Calculated properties

HfAs2 (hafnium arsenide) in No. 129 was studied in DFT-PBEsol, where its volume equals 18.4 Å³ per atom. When unstrained CaMoO4 (I41/a) is measured, the volume is 12.98 Å³/atom (diffraction). scheelite-type CaMoO4 ((110)-plane biaxial strain: +2%) was studied in DFT-r2SCAN, where its volume equals 13.3 Å³ per atom. In experiments on unstrained As2Se3 (C2/m), the volume is 23.13 Å³/atom (diffraction). As2Se3 in C2/m (-3% uniaxial strain along [100]) was studied in r2SCAN+D3(BJ), where its volume equals 23.5 Å³ per atom. Measurements on YNi2Si2 (I4/mmm) find a volume of 14.97 Å³/atom (diffraction). Within PET-OMat-S (machine-learned potential), YNi2Si2 in I4/mmm is found to have a volume of 14.9 Å³ per atom. As measured, BeSO4 (I-4) at ambient pressure has a volume of 11.59 Å³/atom (diffraction). Within PET-MAD-S 1.6 (machine-learned potential), alpha-BeSO4 (pressure: 1.5 GPa) is found to have a volume of 11.2 Å³ per atom. Experiment gives HfPt3 (P63/mmc) a volume of 15.83 Å³/atom (diffraction). Cu3Au-type HfPt3 was studied in DFT-PBEsol, where its volume equals 15.8 Å³ per atom. Experiment gives YNbO4 (C2/c) a volume of 12.36 Å³/atom (diffraction). YNbO4 in P2/c was studied in DFT-HSE06, where its volume equals 12.2 Å³ per atom. Cu2CdGeSeTe3 in Cm was studied in MACE-MPA-0 (machine-learned potential), where its volume equals 28.3 Å³ per atom. KBr3 in R-3m was studied in PET-OMAD-S (machine-learned potential), where its volume equals 45.6 Å³ per atom. Within HISS, WRh5 in P-62m is found to have a volume of 13.6 Å³ per atom. Measurements on Na3Sb (P63/mmc) at ambient pressure find a volume of 29.48 Å³/atom (diffraction). Within DFT-HSE06, hexagonal Na3Sb in P63/mmc (at 8 GPa) is found to have a volume of 23.0 Å³ per atom. Within DFT-r2SCAN, Pb4S2SeTe in C2/m is found to have a volume of 29.3 Å³ per atom. intermetallic CoCuAg8 in No. 65 was studied in PET-OMat-S (machine-learned potential) (remark: not the ground state), where its volume equals 16.6 Å³ per atom. Within r2SCAN+D3(BJ), Cu2TeCl6 in No. 148 is found to have a volume of 23.7 Å³ per atom. Within SevenNet-0 (machine-learned potential), La2Au2Zn4InGa in C222 is found to have a volume of 21.0 Å³ per atom. Zr2BC in No. 38 was studied in DFT-HSE06, where its volume equals 12.5 Å³ per atom. CaZn3O4 (calcium zinc oxide) in No. 166 was studied in DFT-r2SCAN, where its volume equals 10.7 Å³ per atom. Within PBEsol+D3(BJ), AlB2N3 in No. 119 is found to have a volume of 7.2 Å³ per atom. LiAgIn2Se2S2 in No. 5 was studied in DFT-HSE06, where its volume equals 25.5 Å³ per atom. Within BEEF-vdW, intermetallic Ta4Mn in No. 87 is found to have a volume of 16.8 Å³ per atom. CaMg5As4 (calcium magnesium arsenide) in No. 164 was studied in DFT-r2SCAN, where its volume equals 22.2 Å³ per atom. Measurements on MgCd (Pmma) find a volume of 21.31 Å³/atom (diffraction). MgCd in P4/mmm was studied in DFT-HSE06 (remark: doubtful: it relaxed to a cell whose proportions differ from the given one's by over 8%), where its volume equals 21.4 Å³ per atom. Pb2FeNbO6 (lead iron niobium oxide) in No. 225 was studied in PET-OMat-S (machine-learned potential) (remark: not the ground state), where its volume equals 12.7 Å³ per atom. Within rev-vdW-DF2, intermetallic Hf3Rh2Pt in No. 123 is found to have a volume of 17.5 Å³ per atom. ordered Cd0.75Mg0.25O in No. 47 was studied in DFT-r2SCAN, where its volume equals 12.3 Å³ per atom. Within DFT-HSE06, GeSnO3 in No. 148 is found to have a volume of 16.9 Å³ per atom. Within DFT-PBEsol, ordered Sn0.25Si0.75 in No. 156 ((0001)-plane biaxial strain: -0.75%) is found to have a volume of 22.9 Å³ per atom. Within PET-OMat-S (machine-learned potential), InGa2Al3P6 in P3m1 is found to have a volume of 21.7 Å³ per atom. ordered Cd0.5Hg0.5Se in No. 115 was studied in Stillinger-Weber (force field), where its volume equals 27.9 Å³ per atom. intermetallic LaPdZnPb2 in No. 119 was studied in WC, where its volume equals 24.1 Å³ per atom. Within DFT-r2SCAN, CsRbLi2Te2 in P4mm is found to have a volume of 34.3 Å³ per atom. Within DFT-PBEsol, Cs2BaCd2Se4 (cesium barium cadmium selenide) in No. 12 (+3.6% [100] uniaxial strain) is found to have a volume of 34.9 Å³ per atom.